## Ba6IrS2Br3 (C2/m, No. 12)
r2SCAN+rVV10 results
volume: 35.1 Å³ per atom

## Fe-Ni-Rh compound Fe4Ni5Rh2 (P-1, No. 2)
r²SCAN results
volume: 11.8 Å³ per atom

## ScI4 (P-1)
r2SCAN+rVV10 results
volume: 42.7 Å³ per atom

## Zr-Ta compound ZrTa2 (Fd-3m, No. 227)
r²SCAN results
volume: 20.2 Å³ per atom

## LiAg3Pd3O8 (C2/m)
r²SCAN results
volume: 13.0 Å³ per atom

## CH3LaO7S (P43)
r2SCAN+rVV10 results
volume: 10.9 Å³ per atom
experiment: volume = 11.18 Å³/atom (296 K, diffraction)

## ScCoIn2 (Cmcm)
r²SCAN results
volume: 19.1 Å³ per atom

## Tl2Mn3F8 (thallium manganese fluoride) (C2/m, No. 12)
r2SCAN+U results
volume: 17.7 Å³ per atom

## La4Sn2C (I4/mmm)
r²SCAN results
volume: 31.7 Å³ per atom

## Na3USn2Te6 (sodium uranium tin telluride) (C2/m, No. 12)
r2SCAN+rVV10 results
volume: 31.8 Å³ per atom

## Sc-Mg-Zr compound Sc12Mg3Zr (P4/mmm, No. 123)
r²SCAN results
volume: 24.5 Å³ per atom

## Ti-Ni-Ru compound Ti8Ni3Ru (P4/mmm, No. 123)
r²SCAN results
volume: 14.6 Å³ per atom

## Cs2HgMnCl6 (cesium mercury manganese chloride) (Fm-3m, No. 225)
r2SCAN+U+rVV10 results
volume: 27.8 Å³ per atom

## Zr3CoGa5 (P-62m)
r²SCAN results
volume: 16.6 Å³ per atom

## K2MgPuCl6 (potassium magnesium plutonium chloride) (P21/c, No. 14)
r2SCAN+U results
volume: 27.8 Å³ per atom

## Mg-Pd-Cu compound Mg2Pd3Cu2 (C2/m, No. 12)
r²SCAN results
volume: 14.4 Å³ per atom